{"formula": "Mg16InAl12", "sg": "I-43m", "xc": "PBEsol", "resistivity at 300 K of a square wire 8 nm wide [μΩ cm]": 43.2}
{"formula": "bcc Fe", "sg": "Im-3m", "measured": "bulk modulus = 168 GPa", "xc": "r2SCAN", "bulk modulus [GPa]": 177}
{"formula": "ThSc4", "sg": "Cmmm", "case": "(150) surface", "xc": "r2SCAN", "surface energy [J/m²]": 1.28}
{"formula": "Ti3GaC", "sg": "Cmcm", "xc": "r2SCAN, with independent particles", "film's extinction coefficient k at 193 nm": 2.45, "film's refractive index n at 193 nm": 1.85}